intermetallic Mg4Ta2Ni3Pd3 in P4/mmm
functional: PBEsol
volume per atom: 14.7 A^3/atom

Pt3SSe5 in P31m
functional: MACE-MPA-0+D3(BJ) (machine-learned potential)
remark: doubtful: it relaxed to a cell whose proportions differ from the given one's by over 8%
volume per atom: 19.9 A^3/atom

intermetallic ZrPtNi3Pd in Cc
functional: PBEsol
volume per atom: 13.4 A^3/atom

ordered In0.4Al0.6As0.6Sb0.4 in Imm2
functional: PBEsol
volume per atom: 27.3 A^3/atom

PdNiGe in P4/nmm
functional: vdW-DF2
volume per atom: 15.3 A^3/atom

Sr2ZrNbO6 in C2/m
functional: PBEsol
volume per atom: 13.3 A^3/atom

intermetallic Ag4In3Sn3 in P3m1
functional: PBEsol
volume per atom: 23.0 A^3/atom

intermetallic CoPd5 in R32, at 6 GPa
functional: PET-OMat-S (machine-learned potential)
volume per atom: 14.2 A^3/atom

SSe7Sn3Ti in P3m1, +1.5% biaxial strain in the (0001) plane
functional: HSE06+D3
volume per atom: 25.7 A^3/atom

intermetallic ScIr2Al in Fm-3m
functional: PET-MAD-S 1.6 (machine-learned potential)
volume per atom: 15.1 A^3/atom

intermetallic Sc4AuNi2Zn in R-3m
functional: SevenNet-0 (machine-learned potential)
volume per atom: 17.5 A^3/atom

ordered Na0.75Li0.25BC in P-6m2
functional: r2SCAN
volume per atom: 9.1 A^3/atom

BiO8SbSrZr in Cm
functional: SevenNet-0 (machine-learned potential)
volume per atom: 14.5 A^3/atom

Pb3SeTe2 in P-3m1
functional: vdW-DF-C09
volume per atom: 32.3 A^3/atom

Mg2SnZnO4 in P2/m
functional: HSE06
volume per atom: 11.4 A^3/atom

titanium zirconium carbide Ti3ZrC3 in Cmcm
functional: r2SCAN
volume per atom: 12.3 A^3/atom

intermetallic BaHgIn in C2/m
functional: PBEsol
volume per atom: 30.6 A^3/atom

Hf2Ta2Se7Te in Pm
functional: r2SCAN+D3(BJ)
volume per atom: 24.2 A^3/atom

barium chromium oxide Ba3Cr2O8 in R-3m, +0.75% biaxial strain in the (10-10) plane
functional: LDA
volume per atom: 14.9 A^3/atom
measured: unstrained Ba3Cr2O8 (R-3m): volume = 15.74 Å³/atom (diffraction)

vanadium gold aluminum carbide V4AuAlC2 in P-6m2
functional: OFR2
volume per atom: 12.0 A^3/atom

cesium tantalum bromide CsTaBr6 in R-3
functional: MS-PBEl
volume per atom: 46.1 A^3/atom

silver gold germanide AgAu3Ge in C2/c
functional: HSE06
volume per atom: 17.7 A^3/atom

ordered Cd0.25Hg0.25Zn0.5Te in Pm, +1.2% biaxial strain in the (001) plane
functional: PET-OMat-S (machine-learned potential)
volume per atom: 33.5 A^3/atom

brunogeierite (Fe2GeO4), -3% biaxial strain in the (111) plane
functional: PET-OMat-S (machine-learned potential)
volume per atom: 10.7 A^3/atom
measured: unstrained Fe2GeO4 (Fd-3m): volume = 10.63 Å³/atom (diffraction)